DFT results

1. CaLu2O4 (P2/m): hybrid DFT (HSE06) electronic dielectric constant 3.35, frequency of the softest optical mode at the Brillouin-zone center 47 1/cm, ω_max(Γ) with LO–TO splitting 585 1/cm
2. KBaInMoO6 (F-43m): DFT (r2SCAN) electronic dielectric constant 4.75, frequency of the softest optical mode at the Brillouin-zone center 109 1/cm, ω_max(Γ) with LO–TO splitting 831 1/cm
3. TeO2 (I41md): hybrid DFT (HSE06) electronic dielectric constant 3.88, frequency of the softest optical mode at the Brillouin-zone center 77 1/cm, ω_max(Γ) with LO–TO splitting 841 1/cm [experimental value: TeO2 (alpha, tetragonal paratellurite, P41212): electronic permittivity = 5.38 (single crystal, along c, 300 K, FT-IR reflectance)]
4. Si16C17 (P31m): DFT (r2SCAN) electronic dielectric constant 6.66, frequency of the softest optical mode at the Brillouin-zone center 86 1/cm, ω_max(Γ) with LO–TO splitting 981 1/cm, mean polar phonon frequency 804 1/cm
5. Zn4BeS5 (I-4m2): hybrid DFT (HSE06) electronic dielectric constant 5.10, frequency of the softest optical mode at the Brillouin-zone center 73 1/cm, ω_max(Γ) with LO–TO splitting 583 1/cm
6. Cu6Cr3RhMo4O24 (C2/c): HSE06, on the structure from r²SCAN electronic dielectric constant 7.70
7. FeGa2N3 (Cmc21): HSE06, on the structure from r²SCAN electronic dielectric constant 6.30
8. Sr8Be2GeSi5B4O28 (P2): DFT (r2SCAN) electronic dielectric constant 2.89, frequency of the softest optical mode at the Brillouin-zone center -129 1/cm, ω_max(Γ) with LO–TO splitting 1468 1/cm